According to mBEEF, Ba2ZrTaO6 (space group #225) has a V/N of 14.3 Å³/atom.

At the DFT-r2SCAN level, SrRu2Ge2 (space group #139) shows a V/N of 19.3 Å³/atom.

At the DFT (LDA) level, PbTiS2Se2 (space group #156) shows a V/N of 21.6 Å³/atom.

According to DFT-PBEsol, BaSiN2 (space group I-42d) (+2.4% biaxial strain in the (110) plane) has a V/N of 14.5 Å³/atom. As measured, unstrained BaSiN2 (Cmce) has a volume of 15.09 Å³/atom (150 K, diffraction).

According to DFT-PBEsol, LiTlMoF6 (space group #149) has a V/N of 16.5 Å³/atom.

According to DFT-PBEsol, Ga3NPSb (space group #156) (at 6 GPa) has a V/N of 18.2 Å³/atom.

At the MACE-MPA-0 (machine-learned potential) level, BaO3 (space group #41) (at 7.5 GPa) (remark: doubtful: it relaxed to a cell whose proportions differ from the given one's by over 8%) shows a V/N of 15.8 Å³/atom.

At the PET-OMAD-S (machine-learned potential) level, ZrSi2Ge (space group #139) shows a V/N of 16.1 Å³/atom.

According to PET-OMat-S (machine-learned potential), ordered In0.5Al0.5Se (space group #15) has a V/N of 28.7 Å³/atom.

At the DFT-r2SCAN level, Cd4Zn3S5Te2 (space group R3m) shows a V/N of 25.3 Å³/atom.

At the DFT-r2SCAN level, Ba2CrSbSO5 (space group #107) shows a V/N of 14.8 Å³/atom.

At the DFT-r2SCAN level, TiMoP2 (space group #164) shows a V/N of 14.8 Å³/atom.

At the DFT-HSE06 level, KAgZrF6 (space group #149) (at 20 GPa) shows a V/N of 12.9 Å³/atom.

According to DFT-PBEsol, HgZn2SeTe2 (space group Imm2) has a V/N of 28.1 Å³/atom.

According to DFT-HSE06, SrIrGe2 (space group R-3m) (+0.75% biaxial strain in the (0001) plane) has a V/N of 21.3 Å³/atom.

According to r²SCAN+D3(BJ)-ATM, Pt4Cd (space group R-3m) has a V/N of 15.8 Å³/atom.

At the SCAN+rVV10 level, Ti2GeAsTe2 (space group #115) shows a V/N of 21.3 Å³/atom.

According to MS0, Pt2Cu3Ag3 (space group #69) has a V/N of 14.2 Å³/atom.

According to DFT-PBEsol, SbAsN6 (space group R3) has a V/N of 11.7 Å³/atom.

According to DFT-r2SCAN, In4Al4NAs7 (space group #160) (at 2 GPa) has a V/N of 23.2 Å³/atom.

At the MS-B86bl level, strontium indium oxide (space group #5) shows a V/N of 16.0 Å³/atom. Experiment gives SrIn2O4 (Pnma) a volume of 13.10 Å³/atom (diffraction).

According to PET-MAD-S 1.6+D3(BJ) (machine-learned potential), KCuH2 (space group #12) has a V/N of 15.1 Å³/atom.

At the PET-OMat-S (machine-learned potential) level, Ti5Ni3 (space group P4/mmm) shows a V/N of 14.4 Å³/atom.

At the DFT-PBEsol level, Ti2RhZn (space group Fm-3m) shows a V/N of 14.8 Å³/atom.